{"formula": "(101)-oriented BaFe2Se4 surface", "sg": "#87", "case": "12.9 Å thick film", "xc": "DFT (r2SCAN)", "remark": "not the ground state; doubtful", "calculated E_gap [eV]": 0.0}
{"formula": "(11-20)-oriented Li4BaBi2 surface", "sg": "#166", "case": "12.1 Å thick film", "xc": "DFT-LDA", "calculated E_gap [eV]": 0.5}
{"formula": "V4Ni2Pd", "sg": "#65", "xc": "DFT (PBEsol)", "calculated E_gap [eV]": 0.0}
{"formula": "SrCaMgP2", "case": "(110) slab, roughly 8 angstroms thick, using the ordered phase's crystallographic axes", "xc": "DFT (PBEsol)", "calculated E_gap [eV]": 0.9}
{"formula": "(100)-oriented HgZn4S4Se surface", "sg": "#44", "case": "3.9 Å thick film", "xc": "DFT (r2SCAN)", "calculated E_gap [eV]": 2.3}
{"formula": "RhNi2Te6", "sg": "#162", "xc": "hybrid DFT (HSE06)", "calculated E_gap [eV]": 0.0}
{"formula": "(010)-oriented Rb2CaZn2S4 surface", "sg": "#12", "case": "5.9 Å thick film", "xc": "hybrid DFT (HSE06)", "calculated E_gap [eV]": 1.7}
{"formula": "(10-11)-oriented RuRh4 surface", "sg": "#166", "case": "9.2 Å thick film", "xc": "hybrid DFT (HSE06)", "calculated E_gap [eV]": 0.0}
{"formula": "(11-20)-oriented Ga4AlN2P3 surface", "sg": "#160", "case": "5.4 Å thick film", "xc": "hybrid DFT (HSE06)", "calculated E_gap [eV]": 1.6}
{"formula": "Sb2SeTe2", "sg": "#10", "case": "2D sheet, N = 3 layers", "xc": "HSE12", "calculated E_gap [eV]": 0.8, "experimental value": "bulk Sb2SeTe2 (alloy, R-3m): band gap 0.42 eV (98 K, FTIR)"}
{"formula": "Hf3Ni2Si3Ge", "sg": "#8", "xc": "hybrid DFT (HSE06)", "calculated E_gap [eV]": 0.0}
{"formula": "Co8FeRu5Ni2", "sg": "#121", "xc": "hybrid DFT (HSE06)", "calculated E_gap [eV]": 0.0}
{"formula": "SrLaCu2Sb2", "sg": "P-3m1", "case": "(11-20) surface, 8.8 Å film", "xc": "r2SCAN+SOC", "calculated E_gap [eV]": 0.0}
{"formula": "KTaN2", "sg": "I-42d", "case": "(110) surface, 6.1 Å film", "xc": "hybrid DFT (HSE06)", "calculated E_gap [eV]": 1.7, "experimental value": "bulk KTaN2 (Pbca): band gap 2.5 eV (powder, diffuse reflectance)"}
{"formula": "(11-20)-oriented Rb2KAs surface", "sg": "#194", "case": "14.6 Å thick film", "xc": "rMS-RPBEl", "remark": "doubtful: the gap is so narrow that the bands may be crossed or inverted", "calculated E_gap [eV]": 0.1}
{"formula": "Sc5SeS5", "sg": "C2/m", "xc": "r2SCAN+SOC", "calculated E_gap [eV]": 0.0}